Simulation summary

Eu3Mo2O9 (space group R-3c) by PBE+U → volume per atom 13.6 Å³ per atom
Co3Fe5Mn2 (space group P4/mmm) by PET-OMat-S (machine-learned potential) → lowest zone-center optical phonon frequency (negative if imaginary) 86.64 cm^-1
tetragonal WO3 (space group P4/ncc), +3.6% biaxial strain in the (001) plane, other dimensions held by PBE0@PBE → calculated E_g 2.77 eV; vs experiment: unstrained WO3 (phase not stated): band gap 2.7 eV (indirect, approximate)
Mg3S2Se5Zn4 (space group R3m), +1.12% shear deformation between [1-100] and [0001] by PET-OMAD-S (machine-learned potential) → elastic strain energy 0.161 meV/atom, shear stress 0.195 GPa
GeHf2O8Sn (space group P2/m) by DFT (PBEsol) → compression modulus 217 GPa
1T-PtSe2 by PBE+D3(BJ) → compression modulus 72 GPa
carobbiite (FK), uniaxial strain ∥ [111]: +1% by DFT (PBEsol) → elastic strain energy 0.130 meV/atom, σ_uniaxial (tensile > 0) 0.363 GPa
CoNi4Si10 (space group Immm), +2.4% equibiaxial strain in (001), other strain components zero by DFT-LDA → density of states N(E) averaged over approximately E_F ± 0.4 eV 0.248 states/eV per atom
CN2Zr3 (space group C2/m), C2/m atomic arrangement with 50% mixed pairs by rSCAN (remark: doubtful: it includes the strain energy of another functional's geometry) → E_form -1.74 eV atom⁻¹
AsCsI2Sr2 (space group P-6m2) by DFT (PBEsol) → hole effective mass (harmonic mean over directions) 0.766 mₑ, G_Hill 12.85 GPa, Young's modulus E in the Hill approximation 32.50 GPa, C11 37.32 GPa, C12 17.41 GPa
B2 CoFe (space group Pm-3m) by DFT-LDA → volume per atom 10.7 Å³ per atom; vs experiment: volume 11.66 Å³/atom (diffraction)
O2Si (space group Imma), biaxially strained by -0.8% in the (100) plane by Tersoff (force field) → lowest zone-center optical phonon frequency (negative if imaginary) -203.3 cm^-1
Al4CdO8Zn (space group F-43m) by MACE-MPA-0 (machine-learned potential) → lowest zone-center optical phonon frequency (negative if imaginary) 152.2 cm^-1
Li6MoO8Si (space group Pm), biaxially strained by +3% in the (001) plane by PET-OMAD-S (machine-learned potential) → elastic strain energy 7.063 meV/atom, average in-plane stress (tensile positive) 3.466 GPa
AsCHoMn2 (space group Cmcm) by DFT (PBE) → volume per atom 13.9 Å³ per atom
Y2ScInN4 (space group Cm) by DFT (PBE) → average electron effective mass 0.38 mₑ